Calculated properties

## rhombohedral AlGa3O6 (space group R3), (0001) biaxial strain, ε = +1.5%
GFN1-xTB (tight binding) results
energy relative to the unstrained cell: 4.224 meV/atom
mean in-plane stress, positive in tension: 4.307 GPa

## tetragonal ZnCdSe2 (space group P-4m2)
DFT (PBE) results
mean electron effective mass: 0.07 m_e

## SiGe (space group P3m1), +1.5% biaxial strain in the (11-20) plane
DFT-LDA results
computed band gap: 0.18 eV
observed: Si0.5Ge0.5 (alloy, amorphous): optical gap = 1.43 eV (film, hydrogenated a-Si,Ge:H, about 50 at.% Ge, magnetron sputtered, Tauc plot)

## orthorhombic PtCo3Fe4 (space group Cmmm)
DFT (PBEsol) results
volume: 11.7 Å³/atom

## Ni (nickel), collinear AFM, moments changing sign from one (111) plane to the next
DFT (PBE) results
density: 8.994 g/cm³
mean distance to the nearest neighbour: 2.481 Å
observed: Ni (cubic close-packed, Fm-3m): density = 8.902 g/cm³ (298 K)

## HfSeS, ultrathin sheet
DFT (PBEsol) results
computed smallest direct gap: 1.533 eV

## trigonal Ge4SnC3 (space group P3m1), (0001) biaxial strain, ε = +1%
GFN1-xTB (tight binding) results
density of states within about 0.2 eV of the Fermi level: 0.131 states/eV per atom
energy relative to the unstrained cell: 1.991 meV/atom
mean in-plane stress, positive in tension: 2.015 GPa

## InGaS2, sheet
DFT (PBEsol) results
formation energy: -0.56 eV/atom

## Hf4Al2CN (space group P-3m1), +0.5% biaxial strain in the (0001) plane
DFT (PBEsol) results
strain normal to the (0001) plane: -0.407 %

## ZnTe (zinc telluride), (111) biaxial strain, ε = -1%
PET-OMat-S+D3(BJ) (machine-learned potential) results
energy relative to the unstrained cell: 1.634 meV/atom
mean in-plane stress, positive in tension: -0.947 GPa

## tetragonal Ge3C (space group P-4m2)
PET-OMAD-S (machine-learned potential) results
volume: 16.8 Å³/atom

## cubic rubidium selenide, under 4 GPa pressure
CHGNet 0.3.0 (machine-learned potential) results
volume: 37.6 Å³/atom
observed: Rb2Se (Fm-3m) at ambient pressure: volume = 42.97 Å³/atom (diffraction)

## L12 CuAu3, (001) biaxial strain, ε = +0.5%
EAM (force field) results
remark: without LO-TO splitting
highest zone-center phonon frequency: 155 cm-1

## rock-salt vanadium monohydride
DFT (PBE) results
remark: doubtful: the cell is unstable against strain in DFT
elastic constant C11: 171.5 GPa
elastic constant C12: 215.5 GPa
elastic constant C44: -40.45 GPa

## monoclinic TiWNb2O8 (space group Pm), (001) biaxial strain, ε = +1.6%
DFT-LDA results
density of states within about 0.4 eV of the Fermi level: 0.496 states/eV per atom

## tetragonal Y2NClI2 (space group P-4m2)
SevenNet-l3i5 (machine-learned potential) results
formation energy: -1.13 eV/atom

## tetragonal Hf2CaBaO6 (space group P4/mmm)
SevenNet-l3i5 (machine-learned potential) results
bulk modulus: 162 GPa

## hexagonal BiSnNi2 (space group P-6m2), under 16 GPa pressure
DFT (PBEsol) results
volume: 16.0 Å³/atom

## B4 magnesium oxide
r2SCAN meta-GGA results
shear modulus (Hill average): 47.64 GPa
Young's modulus (Hill average): 126.7 GPa
elastic constant C11: 208.9 GPa
elastic constant C12: 108.7 GPa
elastic constant C13: 103.3 GPa
observed: MgO (Fm-3m): shear modulus = 131 GPa, Young's modulus = 305 GPa (ceramic)

## trigonal Al4YBN6 (space group P3m1)
rSCAN results
remark: doubtful: it includes the strain energy of another functional's geometry
formation energy: -1.25 eV/atom

## hcp niobium
MACE-MPA-0 (machine-learned potential) results
remark: without LO-TO splitting
highest zone-center phonon frequency: 195 cm-1

## FeB-type TiSi (space group Pnma)
MACE-MPA-0 (machine-learned potential) results
volume: 14.7 Å³/atom

## Ti2Co3Ag (space group R-3m)
EAM (force field) results
lowest optical phonon at the zone centre (negative if imaginary): -32.44 cm⁻¹

## monoclinic VBiBa2O6 (space group Pm)
DFT (PBEsol) results
net magnetic moment: 0.04 μB/atom

## InS (space group P63/mmc), at 2 GPa
PBE+D3(BJ) results
bulk modulus: 44 GPa

## tetragonal Ru5Nb2Ta2Ti (space group P4/mmm), (001) biaxial strain, ε = +1.5%
DFT-LDA results
density of states within about 0.2 eV of the Fermi level: 1.023 states/eV per atom

## rhombohedral Pt2NaS3 (space group R-3m)
DFT (PBE) results
remark: doubtful: it includes the strain energy of another functional's geometry
formation energy: -0.61 eV/atom

## cubic ZnMg3O4 (space group Pm-3m)
r2SCAN+D4 results
computed band gap: 3.10 eV

## rhombohedral Mo2TiSi2C5 (space group R3m), under uniaxial strain of +1.5% in the [1-100] direction
DFT (PBE) results
computed band gap: 0.00 eV

## rock-salt LiBr (space group Fm-3m)
PET-MAD-S 1.6 (machine-learned potential) results
volume: 20.5 Å³/atom
observed: volume = 20.81 Å³/atom (diffraction)

## tetragonal ZrO2 (zirconia) (space group P42/nmc), under uniaxial strain of -1.2% in the [001] direction
DFT (PBEsol) results
energy relative to the unstrained cell: 1.737 meV/atom
uniaxial stress, positive in tension: -3.791 GPa

## Si7C9 (space group Pmm2), at 1 GPa
rVV10 results
density of states within about 0.4 eV of the Fermi level: 0.072 states/eV per atom